First-principles data

Formula; Space group; Functional; Result; experiment
CuNiMnO4; Imma, #74; r2SCAN+U; atomic volume 10 Å³ per atom; -
Zr3Te4; C2/m, #12; r2SCAN+rVV10; "σ_abs/V for a small spherical nanoparticle in water at λ = 400–700 nm 12 μm²/μm³; σ_abs/V for a small spherical nanoparticle in water at λ = 700–1350 nm 10 μm²/μm³"; -
NiCu; P6_3/mmc, #194; r²SCAN; "nickel 3d occupation number per atom 8.9; normalized first moment of the occupied Ni 3d projected density of states about EF -1.68 eV; copper 3d occupation number per atom 9.8; normalized first moment of the occupied Cu 3d projected density of states about EF -2.92 eV"; -
Li2CrCl4; C2/c, #15; r2SCAN+U; magnetization M 0.0 Bohr magnetons per atom; -
Ca2Mg3Rh; R-3m, #166; r²SCAN; "unscreened Drude plasma energy 3.24 eV; smallest principal Drude plasma energy ħω_p 3.08 eV; ħω of the lowest plasmon 10.97 eV; −ε1/ε2 at 633 nm 0.36; solar energy absorption of an opaque layer 36 %; visible light transmittance of a 10 nm film 28 %"; -
Hf3CoBi; P2_1/m, #11; r²SCAN; "average Bader charge of Hf 1.05 e; average Bader charge of Co -1.63 e; average Bader charge of Bi -1.53 e"; -
Mg2Ni3Cu; R-3m, #166; r²SCAN; "unscreened Drude plasma energy 4.82 eV; smallest principal Drude plasma energy ħω_p 4.64 eV; ħω of the lowest plasmon 11.05 eV; −ε1/ε2 at 633 nm 0.58; solar energy absorption of an opaque layer 34 %; visible light transmittance of a 10 nm film 30 %"; -
C7H9AuCl2N; C2/m; r2SCAN+rVV10; atomic volume 11 Å³ per atom; volume = 11.88 Å³/atom (298 K, diffraction)